Calculated properties

* chalcopyrite SnZnAs₂: LDA average volume per atom 24.5 Å³ per atom; vs experimental value: volume 25.04 Å³/atom (diffraction)
* Zn₄Cu₃Ag in P4/mmm, -1.5% [001] uniaxial strain: PBEsol average volume per atom 13.0 Å³ per atom
* SnBr₂I₂ in C2/c, at p = 1.5 GPa: PET-OMAD-S+D3(BJ) (machine-learned potential) average volume per atom 32.3 Å³ per atom
* Sn₃Co₂Zr₃ in P-62m: PET-OMat-S (machine-learned potential) average volume per atom 19.3 Å³ per atom
* Zn₃Al₃Si₂TaO₁₄ in P321: PBEsol average volume per atom 10.6 Å³ per atom
* ZnCsP in P-6m2: LDA average volume per atom 26.1 Å³ per atom
* Sn₂PdNi₂ in P3m1, +1.5% equibiaxial strain in (0001): MACE-MPA-0 (machine-learned potential) average volume per atom 17.2 Å³ per atom
* D022 ZrAl3 in I4/mmm: PET-OMat-S (machine-learned potential) average volume per atom 17.6 Å³ per atom
* AlAgPtMo in F-43m: LAK average volume per atom 16.5 Å³ per atom
* GaZr₄Si in I422, at p = 3 GPa: r²SCAN+SOC average volume per atom 19.4 Å³ per atom
* Cd2HgZn2Te5 in R3m, R3m order with 20% unlike pairs: r2SCAN average volume per atom 32.6 Å³ per atom
* Ge₇C in Pm: GFN1-xTB (tight binding) average volume per atom 21.3 Å³ per atom